First-principles data

Al3InAs4 (space group P-43m, No. 215), uniaxial strain ∥ [110]: +1%; GGA-PBE (remark: without LO-TO splitting); top zone-centre optical mode: 351 cm^-1
CdI2-type magnesium diiodide (space group P-3m1, No. 164), (0001) in-plane biaxial strain of +1.6%; PET-OMAD-S+D3(BJ) (machine-learned potential) (remark: without LO-TO splitting); top zone-centre optical mode: 258 cm^-1
Pb2BiVO6 (space group P4/mmm, No. 123); MACE-MPA-0 (machine-learned potential) (remark: not the ground state; without LO-TO splitting); top zone-centre optical mode: 679 cm^-1
CaV2O6 (space group C2/m), at 3 GPa; GGA-PBE (remark: without LO-TO splitting); top zone-centre optical mode: 964 cm^-1 [experiment: CaV2O6 (C2/m) at ambient pressure: highest zone-centre phonon = 958 cm⁻¹ (powder, Raman spectroscopy)]
cubic diamond (carbon); RPBE (remark: without LO-TO splitting); top zone-centre optical mode: 1279 cm^-1 [experiment: highest zone-centre phonon = 1332 cm⁻¹ (diamond, single crystal, Raman)]
YGa2N3 (space group P3m1, No. 156); GGA-PBE (remark: without LO-TO splitting); top zone-centre optical mode: 675 cm^-1
K2SbNbO6 (space group Pmm2, No. 25); GGA-PBEsol (remark: without LO-TO splitting); top zone-centre optical mode: 794 cm^-1
muriate of potash; GGA-PBE (remark: doubtful; without LO-TO splitting); top zone-centre optical mode: 126 cm^-1 [experiment: highest zone-centre phonon = 145.4 cm⁻¹]